Simulation summary

Task: estimate the rigid-ion Morse (force field) result for BaCu2O2 (space group I41/amd) (+3% uniaxial strain along [001]) (remark: doubtful: it relaxed to a cell whose proportions differ from the given one's by over 8%).
Answer: mean atomic volume 16.2 Å³/atom
Experiment gives unstrained BaCu2O2 (I41/amd) a volume of 16.48 Å³/atom (diffraction).

Task: estimate the r²SCAN result for orthorhombic B4 Cr1 Y1 (space group Cmmm).
Answer: mean atomic volume 9.7 Å³/atom
Measurements on B4 Cr1 Y1 (Pbam) find a volume of 9.87 Å³/atom (diffraction).

Task: estimate the GGA-PBEsol result for Na3GaI4 (space group I4/mmm) (+3% uniaxial strain along [110]).
Answer: mean atomic volume 33.3 Å³/atom

Q: What does r2SCAN+D3(BJ) give for TiReS3Se (space group R3m)?
A: The mean atomic volume is 18.6 Å³/atom.

Task: estimate the GGA-PBEsol result for orthorhombic Al1 Ti6 W5 (space group Immm).
Answer: mean atomic volume 15.6 Å³/atom

Q: What does rVV10 give for monoclinic As1 C1 F5 N2 O1 Se2 (space group P21/c)?
A: The mean atomic volume is 14.9 Å³/atom.

Q: What does rev-vdW-DF2 give for Cu2Se3 (space group Cmcm)?
A: The mean atomic volume is 21.1 Å³/atom.

Q: What does EAM (force field) give for Co3Pd2 (space group P4/mmm)?
A: The mean atomic volume is 12.8 Å³/atom.

Q: What does PET-MAD-S 1.6 (machine-learned potential) give for TaRh3B (space group Pm-3m)?
A: The mean atomic volume is 13.5 Å³/atom.

Task: estimate the GGA-PBEsol result for orthorhombic Fe1 Li4 P2 (space group Immm).
Answer: mean atomic volume 20.6 Å³/atom

Task: estimate the PET-OMat-S (machine-learned potential) result for cubic Cu1 Ni4 Se8 (space group F-43m).
Answer: mean atomic volume 19.6 Å³/atom

Q: What does GGA-PBEsol give for rhombohedral lanthanum aluminum oxide (space group R-3c)?
A: The mean atomic volume is 10.8 Å³/atom.
Experiment gives LaAlO3 (R-3c) a volume of 11.05 Å³/atom (diffraction).

Task: estimate the GGA-PBEsol result for rhombohedral Bi1 Co2 O6 Sb1 (space group R-3) (non-spin-polarized).
Answer: mean atomic volume 13.1 Å³/atom

Task: estimate the GGA-PBEsol result for trigonal Cr1 Mo1 N4 V2 (space group P-3m1) ((0001) biaxial strain, ε = -1%).
Answer: mean atomic volume 8.5 Å³/atom

Q: What does GGA-PBEsol give for body-centered cubic elemental lead?
A: The mean atomic volume is 29.8 Å³/atom.
In the lab, Pb (Fm-3m) shows a volume of 30.33 Å³/atom (diffraction).

Task: estimate the MACE-MPA-0 (machine-learned potential) result for CdHgZn2Te2Se2 (space group P1).
Answer: mean atomic volume 29.8 Å³/atom